K2SnAs2 (space group Ibam, no. 72) | PET-MAD-S 1.6 (machine-learned potential) | volume per atom 34.1 Å³/atom
ordered Mg0.5Zn0.5O (space group R-3m, no. 166), uniaxial strain ∥ [11-20]: +3%, transverse dimensions constant | LDA | energy difference ΔE with respect to the unstrained lattice 8.095 meV atom⁻¹ | tension-positive uniaxial stress 9.104 GPa
Ag2SiTeO6 (space group R3, no. 146) | LDA | computed minimum direct band gap 0.460 eV
zinc blende BP (space group F-43m, no. 216) | PBE+D3(BJ) | volume per atom 11.4 Å³/atom [measured: volume 11.77 Å³/atom (diffraction)]
olivine MnPO4 | r2SCAN | net spin moment 0.67 μB/atom
Nb3W2Mo2 (space group Fmm2, no. 42), biaxially strained by +2.25% in the (001) plane | PET-OMat-S (machine-learned potential) | energy difference ΔE with respect to the unstrained lattice 15.61 meV atom⁻¹ | mean in-plane stress σ∥ (positive = tensile) 6.201 GPa
SnWO5 (space group Pm, no. 6), at 15 gigapascals | PBE | volume per atom 12.3 Å³/atom
beta-cristobalite SiO2 (space group I-42d, no. 122), at 5 gigapascals | PBE | volume per atom 13.2 Å³/atom [measured: SiO2 (P3121) at ambient pressure: volume 12.62 Å³/atom (diffraction)]
TiS2 (space group Fm-3m), at 4 GPa | PBEsol | density of states at the Fermi level 1.184 states/eV per atom | Fermi velocity averaged over the Fermi surface 2.404 10⁵ m/s | enthalpy relative to the P42/nmc phase 74.64 meV atom⁻¹
BaPbF4 (space group R-3m, no. 166), lattice fixed to that of SrPbF4 | PBE0@PBE | computed minimum direct band gap 6.966 eV
TeMoO6 (space group P4mm, no. 99) | PBE (remark: without LO-TO splitting) | top zone-centre optical mode 915 cm⁻¹
VMoCo2Si2 (space group Pmn21, no. 31), biaxially strained by +1.5% in the (001) plane | PET-MAD-S 1.6 (machine-learned potential) | energy difference ΔE with respect to the unstrained lattice 6.813 meV atom⁻¹ | mean in-plane stress σ∥ (positive = tensile) 5.931 GPa